DFT results

We ran r2SCAN+D3(BJ)-ATM on half-Heusler TiPtGe (+1.5% strain applied along the [110] axis) (remark: without LO-TO splitting) and found that its highest phonon wavenumber at q = 0 (without LO–TO splitting) is 253 cm^-1.
When Mo<sub>3</sub>ZrSe<sub>8</sub> (P-3m1, #164) is calculated with rVV10, the formation energy per atom is -0.54 eV per atom.
We ran r2SCAN on K<sub>3</sub>F<sub>2</sub>Cl (P-3m1, #164) and found that its effective mass of electrons is 0.53 m0.
When CsAgSe (P6<sub>3</sub>/mmc, #194) is calculated with PBEsol (remark: without LO-TO splitting), the highest phonon wavenumber at q = 0 (without LO–TO splitting) is 154 cm^-1.
When CaY<sub>2</sub>Ag<sub>2</sub>Au (I4mm, #107) is calculated with optB88-vdW, the formation energy per atom is -0.57 eV per atom.
We ran HISS on ordered Hf<sub>0.5</sub>Zr<sub>0.5</sub>V<sub>5</sub> (C2/m, #12) and found that its calculated bandgap is 0.00 eV.
We ran PBEsol+D3(BJ) on ordered GaTe<sub>0.5</sub>S<sub>0.5</sub> (P6<sub>3</sub>mc, #186) and found that its frequency of the lowest Γ-point optical mode (negative values denote imaginary frequencies) is 24.52 cm^-1.
We ran HSE03 on CdGa<sub>2</sub>O<sub>4</sub> (Fd-3m, #227) (lattice fixed to that of ZnGa<sub>2</sub>O<sub>4</sub>) and found that its calculated bandgap is 3.82 eV. In the lab, unstrained CdGa2O4 (Fd-3m) shows a band gap of 3.5 eV (powder, diffuse reflectance).
When YNi2GeAs (I4mm) is calculated with rSCAN, the electronic density of states near the Fermi level (within about 0.2 eV) is 0.435 states/eV per atom.
When Hf<sub>3</sub>Sn (Pm-3m, #221) is calculated with N12, the formation energy per atom is -0.33 eV per atom.
We ran r2SCAN on Ti<sub>2</sub>AgCu (P4mm, #99) and found that its volume is 15.5 Å3/atom.
We ran r2SCAN+rVV10 on PbCdS<sub>2</sub> (C2/m, #12) and found that its ρ is 6.940 g/cm^3, its mean nearest-neighbour distance is 2.794 Å, its lattice parameter a is 6.953 Å, its lattice constant b is 4.016 Å, its cell parameter along the c axis is 6.972 Å and its interaxial angle β in the conventional cell is 109.4 deg.
We ran r2SCAN on rock-salt SnTe (Fm-3m, #225) and found that its bulk elastic modulus is 44 GPa. Experiment gives it a bulk modulus of 43.5 GPa (cubic, 300 K).
We ran r2SCAN+D3(BJ)-ATM on SrCaHf2N4 (P4mm) (remark: without LO-TO splitting) and found that its highest phonon wavenumber at q = 0 (without LO–TO splitting) is 761 cm^-1.
We ran r2SCAN on Ba<sub>2</sub>ScAsS<sub>3</sub>O<sub>3</sub> (Fmm2, #42) (remark: doubtful) and found that its reciprocal of the direction-averaged inverse hole effective mass is 0.734 m0.
When TiCuGeSi (P4/nmm, #129) is calculated with r2SCAN+SOC, the electronic density of states near the Fermi level (within about 0.2 eV) is 0.489 states/eV per atom.
When Sn4S6TeSe (P1) is calculated with optB88-vdW (remark: doubtful: it includes the strain energy of another functional's geometry), the formation energy per atom is -0.43 eV per atom.
We ran WC on MgScCu<sub>4</sub> (F-43m, #216) (-1% strain applied along the [111] axis) and found that its electronic density of states near the Fermi level (within about 0.2 eV) is 0.528 states/eV per atom.
When scheelite-type CaMoO<sub>4</sub> (+1% equibiaxial strain in (110)) is calculated with MACE-MPA-0 (machine-learned potential) (remark: without LO-TO splitting), the highest phonon wavenumber at q = 0 (without LO–TO splitting) is 836 cm^-1. Experiment gives unstrained CaMoO4 (scheelite, I41/a) a highest zone-centre phonon of 880 cm⁻¹ (powder, Raman).
When Ni2RhAl (P4/mmm) is calculated with PBEsol, the volume is 11.8 Å3/atom.
When Sc<sub>6</sub>Sn<sub>2</sub>SiTe<sub>3</sub> (C2/m, #12) (pressurized to 2 GPa) is calculated with revTPSS, the electronic density of states near the Fermi level (within about 0.4 eV) is 0.319 states/eV per atom.
When Ta4Nb3W (P4/mmm) is calculated with PET-OMat-S (machine-learned potential) (remark: without LO-TO splitting), the highest phonon wavenumber at q = 0 (without LO–TO splitting) is 199 cm^-1.
We ran PBEsol on ordered Mg<sub>0.25</sub>Zn<sub>0.75</sub>Se (R3m, #160) and found that its volume is 23.2 Å3/atom.
We ran HSE06 on Hf<sub>2</sub>Nb<sub>5</sub> (R-3m, #166) (remark: without LO-TO splitting) and found that its highest phonon wavenumber at q = 0 (without LO–TO splitting) is 199 cm^-1.